Crystal & Symmetry & System & Theory & Remark & Result & experiment \\
\hline
L12 Ag3Au & Pm-3m & - & DFT (LDA) & - & calculated density 13.37 g/cm³; nearest-neighbor distance averaged over all atoms 2.838 Å; lattice parameter a 4.013 Å; avg. NN distance at the Au site (12 neighbors) 2.838 Å & - \\
MgZnO2 & Pmc21 & - & PBE+D3(BJ)+U & - & calculated direct band gap 2.625 eV & MgZnO2 (alloy, P63mc): band gap = 4.5 eV (film) \\
HfNF & P-1 & +2% biaxial strain in the (001) plane, other dimensions held & DFT-PBE & - & nearest-neighbor distance averaged over all atoms 2.084 Å; minimum first-shell distance around F 2.111 Å; first-shell F bond distance (max.) 2.478 Å & - \\
antifluorite lithium sulphide & - & +3.6% biaxial strain in the (110) plane & DFT-PBE & - & calculated density 1.557 g/cm³; nearest-neighbor distance averaged over all atoms 2.481 Å; minimum first-shell distance around Li 2.481 Å; first-shell Li bond distance (max.) 2.552 Å; strain perpendicular to the (110) plane -1.470 % & unstrained Li2S (fluorite, Fm-3m): density = 1.63 g/cm³ (X-ray) \\
InAg3O2 & R-3m & at 7.5 GPa & DFT-PBEsol & - & lattice parameter a 5.826 Å; c lattice constant 10.11 Å; calculated density 7.891 g/cm³; nearest-neighbor distance averaged over all atoms 2.081 Å; avg. NN distance at the Ag site (2 neighbors) 2.062 Å & - \\
KCoMnF6 & Imma & - & DFT-r2SCAN & - & largest local spin magnetic moment μ_spin 3.820 μB & - \\
Ba3ZrTi2O9 & P4/mmm & +3% shear strain between [100] and [001] & DFT-r2SCAN & doubtful & hole conductivity effective mass (directional harmonic mean) 1.334 m0 & - \\
ordered In0.25Ga0.75P & R3m & -1.2% uniaxial strain along [1-100] & PET-OMat-S (machine-learned potential) & - & atomic volume 22.1 Å3/atom & - \\